In experiments on TlInS2 (C2/c), the band gap is 2.2 eV (indirect). DFT (r2SCAN) predicts that TlInS2 [I4/mcm] has a calculated E_gap of 1.06 eV. In experiments on CdSe (F-43m), the band gap is 1.7 eV (sphalerite, 300 K, direct). mBJ predicts that zinc-blende CdSe [F-43m] has a calculated E_gap of 1.94 eV. Experiment gives unstrained BP (F-43m) a band gap of 2.0 eV (298 K). GW (G0W0@PBEsol) predicts that zinc-blende boron monophosphide (ε = +2.4% along [111], all other strain components zero) has a calculated E_gap of 1.84 eV. LDA (VWN) predicts that KMgP [P4/nmm] has a calculated E_gap of 1.60 eV. HSE06@PBE gives SrGaGeH [P3m1] (+1% biaxial strain in the (0001) plane) a calculated E_gap of 0.93 eV. GW (G0W0@PBEsol) gives In2AlAs3 [I-4m2, #119] a calculated E_gap of 0.95 eV. LDA+SOC predicts that titanium monocarbide [Fm-3m, #225] (at the lattice parameters of ZrC) has a calculated E_gap of 0.00 eV. Experiment gives unstrained Li (phase not stated) a band gap of 0 eV (a metal, no gap). optB86b-vdW gives fcc metallic lithium (biaxial ε∥ = +3.6%, (110) plane) a calculated E_gap of 0.00 eV. HSE06@PBE predicts that calcium carbodiimide [R-3m, #166] (ε = +4.5% along [0001], all other strain components zero) has a calculated E_gap of 4.95 eV. In experiments on AlN (P63mc), the band gap is 6.1 eV (direct). HSE06@PBE gives w-aluminium nitride a calculated E_gap of 5.53 eV. revPBE gives TiIr3 [I4/mmm, #139] a calculated E_gap of 0.00 eV. In the lab, unstrained NbN (δ, cubic, Fm-3m) shows a band gap of 0 eV (a metal, no gap). revPBE gives delta′-niobium mononitride [P63/mmc, #194] (biaxial ε∥ = -1.2%, (0001) plane) a calculated E_gap of 0.00 eV. Experiment gives CdTe (F-43m) a band gap of 1.45 eV (bulk). MS2 gives CdTe [P63/mmc] a calculated E_gap of 0.00 eV. HSE06@PBE gives antifluorite disodium selenide [Fm-3m, #225] a calculated E_gap of 2.93 eV. As measured, unstrained Si (4-layer polytype, P63/mmc) has a band gap of 1.2 eV (optical transmission). GW (G0W0@PBE) gives hexagonal diamond Si [P63/mmc] (+2% biaxial strain in the (0001) plane) a calculated E_gap of 0.92 eV. HSE06@PBE predicts that ordered Ga0.5Al0.5N [P3m1, #156] has a calculated E_gap of 4.11 eV. In the lab, InP (F-43m) at ambient pressure shows a band gap of 1.42 eV (Varshni fit to 0 K). GW (G0W0@PBE) predicts that zinc-blende indium(III) phosphide [F-43m, #216] (at a pressure of 2 GPa) has a calculated E_gap of 1.38 eV. When CaS (Fm-3m) at ambient pressure is measured, the band gap is 4.4 eV. PW91 predicts that rock-salt CaS [Fm-3m] (at 1 GPa) has a calculated E_gap of 2.25 eV. In the lab, C (diamond, Fd-3m) shows a band gap of 5.47 eV (undoped). HSE06@PBE gives cubic diamond (carbon) (at a pressure of 12 GPa) a calculated E_gap of 5.34 eV. Experiment gives HfN (Fm-3m) a band gap of 0 eV (a metal, no gap). PBE+SOC predicts that rock-salt hafnium mononitride has a calculated E_gap of 0.00 eV. hybrid DFT (HSE06) predicts that Ta2NbN3 [R32] has a calculated E_gap of 0.00 eV. As measured, unstrained ZnO (P63mc) has a band gap of 3.24 eV (powder, diffuse reflectance). GW (G0W0@PBE) predicts that wurtzite ZnO [P63mc] (+2.4% biaxial strain in the (0001) plane) has a calculated E_gap of 1.95 eV. As measured, ZnSe (F-43m) has a band gap of 2.7 eV (p-type). r²SCAN+D3(BJ) gives zinc-blende ZnSe [F-43m, #216] (biaxial ε∥ = +1.5%, (001) plane) a calculated E_gap of 1.81 eV. Experimentally, AlAs (F-43m) has a band gap of 2.15 eV (300 K). HSE06@PBE gives zinc-blende AlAs [F-43m] a calculated E_gap of 2.10 eV.